Calculated properties

Formula	Symmetry	System	Functional	Formation energy [eV per atom]	lab value
MnYTeO₆	C2/c	-	r²SCAN+U	-2.28	-
Lu17Al6ZrO36	P1	-	DFT-r2SCAN	-3.67	-
MnCoO₃	R3̄	-	DFT-r2SCAN	-1.74	-
Rh₄Hf₃	R3̄	-	DFT-r2SCAN	-0.95	-
MoAl₂O₆	P4₂/mnm	-	DFT-r2SCAN	-2.71	-
BiSn₁₂Ag₃Hf₂₀	P3̄1m	-	DFT-r2SCAN	-0.38	-
PdZn₁₆Tl₁₅Li₁₆S₃₂	P1	-	r²SCANh	-0.95	-
1T-TiSe₂	-	-	vdW-DF-cx	-1.15	-
WAl₆Lu₁₇O₃₆	P1	-	DFT-r2SCAN	-3.58	-
AlGaNiO₄	Imma	-	DFT-r2SCAN	-2.30	-
TaNaO₃	R3c	-	DFT-r2SCAN	-2.90	TaNaO3 (orthorhombic perovskite, Pnma): formation enthalpy -1378 kJ/mol (powder, 298 K, oxide melt solution calorimetry with thermochemical cycle)
Pb7ZrSn8Te16	C2/m	-	r²SCAN+rVV10	-0.38	-
Cu₈Ag₄Sb₄SiTe₁₆	P1	without spin polarization	r²SCAN+rVV10	-0.01	-
Zn₂Au₆Cu	P4₂/mnm	-	DFT-r2SCAN	-0.14	-
V₃Mg₄NaO₁₂	I4̄2d	-	r²SCAN+U	-2.73	-
WC-type NbN	-	-	DFT-r2SCAN	-1.34	NbN (phase not stated): formation enthalpy -59 kcal/mol (298 K)